Simulation summary

According to DFT (r2SCAN), FeAl5 (space group P-62m) (spins alternating (10-11) planes) has a mean atomic volume of 14.3 Å^3/atom.
According to DFT (PBEsol), tetragonal RuMoNb₂ (space group P4/mmm, tetragonal) has a mean atomic volume of 15.9 Å^3/atom.
At the PET-OMat-S (machine-learned potential) level, tetragonal AlTlRb₂Cl₆ (space group P4/mmm, tetragonal) shows a mean atomic volume of 32.7 Å^3/atom.
At the DFT (r2SCAN) level, monoclinic In₃BP₂Sb₂ (space group Cm, monoclinic) shows a mean atomic volume of 25.8 Å^3/atom.
According to DFT (PBEsol), orthorhombic Sc₂GaN₃ (space group Amm2, orthorhombic) has a mean atomic volume of 12.5 Å^3/atom.
According to DFT (r2SCAN), rhombohedral CaBaF₂ (space group R3̄m, rhombohedral) has a mean atomic volume of 26.3 Å^3/atom.
At the DFT (r2SCAN) level, monoclinic VMgF₆ (space group C2/m, monoclinic) ((100)-plane biaxial strain: +2%) shows a mean atomic volume of 13.6 Å^3/atom.
At the DFT (r2SCAN) level, W2Pd3Pt3 (space group C222) shows a mean atomic volume of 15.0 Å^3/atom.
At the PET-OMat-S (machine-learned potential) level, LaCu2Ga (space group P63/mmc) shows a mean atomic volume of 19.6 Å^3/atom.
According to DFT (r2SCAN), cubic Sr₃GeS (space group Pm3̄m, cubic) has a mean atomic volume of 35.0 Å^3/atom.
In the lab, unstrained Ir3W (P63/mmc) shows a volume of 14.35 Å³/atom (diffraction). At the MACE-MPA-0 (machine-learned potential) level, D019 Ir₃W ((112̄0)-plane biaxial strain: -0.8%) shows a mean atomic volume of 14.5 Å^3/atom.
At the PET-MAD-S 1.6+D3(BJ) (machine-learned potential) level, hexagonal BiSF (space group P6₃mc, hexagonal) shows a mean atomic volume of 21.4 Å^3/atom.
At the rev-vdW-DF2 level, trigonal ZrP₂O₆F₂ (space group P3̄m1, trigonal) shows a mean atomic volume of 13.8 Å^3/atom.
According to DFT (PBEsol), trigonal Sn₂Ni₂Pd₇Sb (space group P3̄m1, trigonal) (4 GPa) has a mean atomic volume of 14.8 Å^3/atom.
At the DFT (r2SCAN) level, BaPdZn3 (space group Pm-3m) (at 4 GPa) shows a mean atomic volume of 22.1 Å^3/atom.
According to DFT (PBEsol), Ta3Ni4Cu (space group Pmmm) has a mean atomic volume of 13.2 Å^3/atom.
According to r²SCAN+SOC, SrAlBi2 (space group P4/mmm) has a mean atomic volume of 29.9 Å^3/atom.
At the PET-MAD-S 1.6 (machine-learned potential) level, rhombohedral PbPdF₆ (space group R3̄m, rhombohedral) shows a mean atomic volume of 13.4 Å^3/atom.
According to rVV10, monoclinic Hg₃ZnP₈ (space group C2/m, monoclinic) ((100)-plane biaxial strain: -0.75%) has a mean atomic volume of 21.7 Å^3/atom.
According to DFT (PBEsol), hexagonal Ag₃Ta (space group P6̄m2, hexagonal) has a mean atomic volume of 16.9 Å^3/atom.
At the DFT (PBEsol) level, rhombohedral CdMgSSe (space group R3m, rhombohedral) shows a mean atomic volume of 25.3 Å^3/atom.
According to SevenNet-l3i5 (machine-learned potential), monoclinic BiScSe₃ (space group P2₁/m, monoclinic) has a mean atomic volume of 29.1 Å^3/atom.
At the SCAN level, cubic CdNiMg₂ (space group Fm3̄m, cubic) shows a mean atomic volume of 16.6 Å^3/atom.
Measurements on C2H9N11O8 (C2/c) at ambient pressure find a volume of 9.18 Å³/atom (100 K, diffraction). According to r²SCAN+D3(BJ), monoclinic C₂H₉N₁₁O₈ (space group C2/c, monoclinic) (2 GPa) has a mean atomic volume of 8.4 Å^3/atom.
When TiO2 (Pbca) is measured, the volume is 10.72 Å³/atom (diffraction). At the Buckingham (force field) level, brookite TiO2 (space group Pbca) shows a mean atomic volume of 10.6 Å^3/atom.
At the SOGGA11 level, cubic CuUBa₂O₆ (space group Fm3̄m, cubic) shows a mean atomic volume of 15.1 Å^3/atom.
According to DFT (r2SCAN), Zn5Te2SSe2 (space group P1) (P1 order with 39% unlike pairs) has a mean atomic volume of 24.2 Å^3/atom.
According to PET-OMat-S (machine-learned potential), orthorhombic Pd₄Pt₃Fe₄Mn (space group Pmmm, orthorhombic) (remark: not the ground state) has a mean atomic volume of 14.4 Å^3/atom.
According to r²SCAN+D3(BJ), triclinic C₆H₈B₂Se₄ (space group P1̄, triclinic) has a mean atomic volume of 14.0 Å^3/atom.
At the DFT (PBEsol) level, rhombohedral Al₄Pt₂Ti (space group R3̄m, rhombohedral) shows a mean atomic volume of 15.6 Å^3/atom.
In the lab, TiCaO3 (I4/mcm) shows a volume of 11.76 Å³/atom (298 K, diffraction). At the DFT (r2SCAN) level, tetragonal TiCaO₃ (space group I4/mcm, tetragonal) shows a mean atomic volume of 11.2 Å^3/atom.
According to rSCAN, monoclinic Al₃Ga₂P₅ (space group Cm, monoclinic) (-0.75% [100] uniaxial strain) has a mean atomic volume of 20.4 Å^3/atom.